Calculated properties

- YLuTa2O8 in P2: DFT-PBE enthalpy of formation -3.25 eV atom⁻¹
- HfSnO4 in R-3m: DFT-HSE06 theoretical electronic band gap 3.79 eV
- SrZrRu6Si4 in P6/mmm: DFT-PBEsol enthalpy of formation -0.45 eV atom⁻¹
- W3MoS8 in Imm2, (010) in-plane biaxial strain of -1%: GFN1-xTB (tight binding) mh* (harmonic average over directions) 1.039 m_0
- SiGe3C4 in P-43m: GFN1-xTB (tight binding) volume per atom 12.1 Å^3/atom
- TiNbO4 in I-4m2: PW91 net magnetization 0.10 μ_B/atom
- antiperovskite Fe3AlC: SevenNet-l3i5 (machine-learned potential) (remark: without LO-TO splitting) ω_max(Γ) 799 cm-1
- 2H-MoTe2 in P63/mmc, at 1 GPa: r2SCAN+rVV10 (remark: without LO-TO splitting) ω_max(Γ) 295 cm-1 [expt.: MoTe2 (P63/mmc) at ambient pressure: highest zone-centre phonon 290 cm⁻¹ (micro-Raman)]
- CoPd3AgCd3 in P4mm: DFT-PBE net magnetization 0.22 μ_B/atom
- YSc2In2N5 in R3m: WC electron band mass 0.53 m_0
- CsCuCl3 in C222_1, (001) in-plane biaxial strain of +0.5%: BLYP+D3 (remark: doubtful: the gap is so narrow that the bands may be inverted) electron band mass 3.46 m_0
- In2AlAs2Sb in P3m1: DFT-PBE (remark: doubtful) Voigt–Reuss–Hill shear modulus 16.59 GPa, VRH Young's modulus 44.57 GPa, C11 68.82 GPa, C12 45.61 GPa, C13 25.82 GPa, C33 95.12 GPa